Simulation summary

Task: estimate the r2SCAN+D3(BJ) result for BaSrTi2O6 in P4/mmm (-1% uniaxial strain along [001]).
Answer: mean atomic volume 12 Å³/atom

Q: What does PET-OMAD-S (machine-learned potential) give for orthorhombic C1 Te1 Zn3 in Pmmm, #47?
A: The mean atomic volume is 17 Å³/atom.

Task: estimate the rev-vdW-DF2 result for tetragonal ordered Cd0.5Zn0.5S in P-4m2, #115.
Answer: mean atomic volume 23 Å³/atom

Q: What does CHGNet 0.3.0 (machine-learned potential) give for orthorhombic HfGeO4 (hafnium germanate) in Pmn2_1, #31?
A: The mean atomic volume is 11 Å³/atom.
In experiments on HfGeO4 (I41/a), the volume is 10.34 Å³/atom (diffraction).

Task: estimate the optB88-vdW result for monoclinic Sb1 Se5 Ta1 in Pm, #6.
Answer: mean atomic volume 35 Å³/atom

Q: What does r2SCAN meta-GGA give for zinc-blende niobium(III) nitride?
A: The mean atomic volume is 13 Å³/atom.
When NbN (Fm-3m) is measured, the volume is 10.52 Å³/atom (diffraction).

Task: estimate the PBEsol+SOC result for fcc elemental lead.
Answer: mean atomic volume 30 Å³/atom
Experimentally, it has a volume of 30.33 Å³/atom (diffraction).

Task: estimate the EAM (force field) result for orthorhombic Co1 Fe1 Ni1 Pt1 in Pmmm, #47 ((001) plane strained biaxially by -0.8%).
Answer: mean atomic volume 12 Å³/atom